According to DFT-PBEsol, the (100) surface of ordered InAs0.6Sb0.4 [I-4m2, No. 119] (4.4 Å thick film) has an ionization potential of 4.74 eV. At the SevenNet-0 (machine-learned potential) level, GeSi4C [Imm2, No. 44] (remark: doubtful: it relaxed to a cell whose proportions differ from the given one's by over 8%; without LO-TO splitting) shows a top optical phonon of 608 cm⁻¹. In the lab, Cs2PtCl6 (Fm-3m) shows a refractive index of 1.757 (cubic I1_1, at 589 nm). At the DFT-r2SCAN level, vacancy-ordered double perovskite Cs2PtCl6 shows a mean electronic relative permittivity of 2.996, a long-wavelength refractive index (mean over directions) of 1.731 and a birefringence (extraordinary less ordinary index) of 0.000. According to DFT-PBE, a (001) film of CuAuSn (about 13 Å thick, with In for the outermost Sn) has a calculated band gap of 0.00 eV. According to r2SCAN+D3(BJ), an ultrathin sheet of ordered W0.5Mo0.5O2 [Cm, No. 8] (3-layer) has an ionization potential of 6.47 eV. According to DFT-PBEsol, the (001) surface of γ-SnF2 (10.3 Å thick film) has an ionization potential of 5.45 eV. According to DFT-PBE, the (100) surface of Ag2S [Cmcm, No. 63] (6.9 Å thick film) has a surface energy of 0.26 J/m². At the MACE-MPA-0+D3(BJ) (machine-learned potential) level, a Bi-for-Sn substitution (Bi_Sn) in HfSnPtSe6 [P3m1, No. 156] (1-in-4 replacement) shows a substitution energy of 0.78 eV. According to DFT-PBEsol, a neutral Ga-site vacancy (V_Ga) in ordered Ga0.5Al0.5P0.25As0.75 [P-4m2, No. 115] (+0.5% biaxial strain in the (001) plane of the ordered structure, 32-atom supercell) has a mean outward shift of the defect site's first shell of neighbours of -0.242 Å and a largest shift of a host atom of 0.267 Å. At the DFT-r2SCAN level, the (11-20) surface of SnSi4C3Ge2 [R3m, No. 160] (3.5 Å thick film) (remark: doubtful: it includes the strain energy of another functional's geometry) shows a surface energy of 0.66 J/m². At the DFT-PBE level, the (10-10) surface of ordered Hf0.5Zr0.5C [R-3m, No. 166] (5.7 Å thick film) shows a density of states within about 0.2 eV of the Fermi level of 0.616 states/eV per atom. At the DFT-PBEsol level, a neutral Nb-site vacancy (V_Nb) in ScNbB2 [Pmn21, No. 31] (relative to the pure elements, supercell of 32 atoms) (remark: doubtful: it includes the strain energy of another functional's geometry) shows a defect formation energy of 4.68 eV. According to DFT-PBE, the (0001) surface of hcp Tc [P63/mmc] (13.2 Å film) has a surface energy of 2.20 J/m². At the DFT-PBEsol level, HfTiGe2Si2 [F222] shows a density of states within about 0.2 eV of the Fermi level of 0.349 states/eV per atom. According to HSEsol, MnFeSSe [Pmm2, No. 25] has a largest spin moment on one atom of 3.638 μB. According to DFT (LDA), ordered Ga0.5Al1.5O3 [R3, No. 146] has a lattice constant a of 4.795 Å and a lattice constant c of 13.01 Å. According to DFT-PBE, the (100) surface of PdBiSb [P-1, No. 2] (8.0 Å thick film) has a mean distance to the nearest neighbour of 2.734 Å, a distance between the film's outermost nuclei of 6.582 Å and a shortest distance between two atoms of 2.651 Å. According to DFT (LDA), an In-for-Ge substitution (In_Ge) (site 1 of 2) in ScGe2SbTe5 [P3m1, No. 156] (1-in-8 replacement) (remark: doubtful: it includes the strain energy of another functional's geometry) has a substitution energy of -0.24 eV. Experiment gives CdTe (P63mc) a band gap of 1.47 eV (film, UV-Vis absorption). According to DFT-PBE, the (10-10) surface of hexagonal CdTe [P63mc, No. 186] (3.9 Å thick film) has a calculated band gap of 1.82 eV. According to PET-MAD-S 1.6+D3(BJ) (machine-learned potential), Al6As4SbP [C222, No. 21] has a longitudinal speed of sound in a polycrystal of 5.708 km/s, a transverse speed of sound in a polycrystal of 3.261 km/s and an elastic Debye temperature of 378.5 K. According to EAM (force field), the (110) surface of FeCoPd2 [Pmmm, No. 47] (8.8 Å thick film) has a surface energy of 1.62 J/m². At the DFT-r2SCAN level, Sb substituting for Pb in PbF2 [Fm-3m] (1 in 8) shows a lattice constant a of 5.967 Å, a mean distance from the doped site to its 8 nearest neighbours of 2.750 Å and a change in volume per atom of 2.455 %. At the PW91 level, the (100) surface of Ca2Bi [I4/mmm, No. 139] (12.1 Å thick film) shows a work function of 3.05 eV. At the DFT-PBEsol level, the (010) surface of In3AuSn [Cm] (3.5 Å film) shows a density of states within about 0.2 eV of the Fermi level of 0.739 states/eV per atom.